When tetragonal Al2 Au2 Zr1 [I4/mmm] is calculated with DFT (r2SCAN), the heat of formation is -0.45 eV atom⁻¹. We ran r2SCAN+rVV10 on RbLiMnTe2 [I-4m2] and found that its heat of formation is -1.06 eV atom⁻¹. We ran DFT (r2SCAN) on monoclinic Ge1 In1 N3 Zn1 [P2_1] and found that its heat of formation is -0.22 eV atom⁻¹. We ran r2SCAN+rVV10 on Fe4S3 [P4/nmm] and found that its heat of formation is -0.39 eV atom⁻¹. When monoclinic Fe1 N2 Y1 [C2/m] is calculated with DFT (r2SCAN), the heat of formation is -1.05 eV atom⁻¹. When orthorhombic Fe2 O6 Pb1 Te1 [Cmc2_1] is calculated with r2SCAN+U, the heat of formation is -1.45 eV atom⁻¹. When AuSn5Ge [P3m1] is calculated with DFT (r2SCAN), the heat of formation is 0.03 eV atom⁻¹. We ran r2SCAN+U on orthorhombic Ni1 O4 Sr3 [Pnnm] and found that its heat of formation is -2.56 eV atom⁻¹. We ran DFT (r2SCAN) on TmCrGe [Pnma] and found that its heat of formation is -0.63 eV atom⁻¹. We ran DFT (r2SCAN) on orthorhombic Mn1 Si2 [Cmcm] and found that its heat of formation is 0.01 eV atom⁻¹. When monoclinic Au2 Cu1 Se4 Ti1 [Pm] is calculated with r2SCAN+rVV10, the heat of formation is -0.52 eV atom⁻¹. When monoclinic Bi1 Sb1 Se3 [P2_1/m] is calculated with r2SCAN+rVV10, the heat of formation is -0.33 eV atom⁻¹. When W2S5 [P1] is calculated with r2SCAN+rVV10, the heat of formation is -0.77 eV atom⁻¹. When Ni2Al2O5 [Pmma] is calculated with r2SCAN+U+rVV10, the heat of formation is -2.40 eV atom⁻¹. We ran r2SCAN+rVV10 on monoclinic Bi1 Mo1 O3 [P2_1/c] and found that its heat of formation is -1.58 eV atom⁻¹. We ran r2SCAN+rVV10 on tetragonal As1 Cu3 P1 [P4/nmm] and found that its heat of formation is 0.04 eV atom⁻¹. We ran DFT (r2SCAN) on monoclinic As4 Ca3 Ga3 [C2/m] and found that its heat of formation is -0.89 eV atom⁻¹. We ran DFT (r2SCAN) on monoclinic Co1 N5 Ti2 W1 [Cm] and found that its heat of formation is -0.97 eV atom⁻¹. When hexagonal Te2 Ti1 V1 [P6_3/mmc] is calculated with r2SCAN+rVV10, the heat of formation is -0.64 eV atom⁻¹. We ran DFT (r2SCAN) on Ca2WAl [P4/nmm] and found that its heat of formation is 0.19 eV atom⁻¹. We ran DFT (r2SCAN) on thortveitite-type Lu2Si2O7 and found that its heat of formation is -3.47 eV atom⁻¹. We ran DFT (r2SCAN) on monoclinic Ga2 Mo1 O6 [P2_1/c] and found that its heat of formation is -2.07 eV atom⁻¹. Measurements on Fe1 Pt3 (Pm-3m) find a formation enthalpy of -82.6 kJ/mol (give or take 0.024). When tetragonal Fe1 Pt3 [I4/mmm] is calculated with DFT (r2SCAN), the heat of formation is -0.25 eV atom⁻¹. We ran r2SCAN+U on orthorhombic Ba1 Cr2 O5 Pb1 [Pca2_1] and found that its heat of formation is -2.29 eV atom⁻¹. When monoclinic V11MnCN5H2 [Cm] is calculated with DFT (r2SCAN), the heat of formation is -0.86 eV atom⁻¹. We ran DFT (r2SCAN) on ScAu2In [Fm-3m] and found that its heat of formation is -0.69 eV atom⁻¹. When monoclinic Mo2 Se5 Sn1 [P2_1] is calculated with r2SCAN+rVV10, the heat of formation is -0.67 eV atom⁻¹. We ran r2SCAN+rVV10 on tetragonal In2 S2 Te1 [I4_1md] and found that its heat of formation is -0.62 eV atom⁻¹. We ran DFT (r2SCAN) on tetragonal Co1 N4 V1 W1 [P-4m2] and found that its heat of formation is -0.45 eV atom⁻¹. We ran r2SCAN+U on Li2FeF4 [Fdd2] and found that its heat of formation is -2.85 eV atom⁻¹. We ran DFT (r2SCAN) on orthorhombic As1 Ca2 Pd1 [Amm2] and found that its heat of formation is -0.98 eV atom⁻¹. We ran r2SCAN+rVV10 on tetragonal O1 S1 [I4] and found that its heat of formation is -0.77 eV atom⁻¹.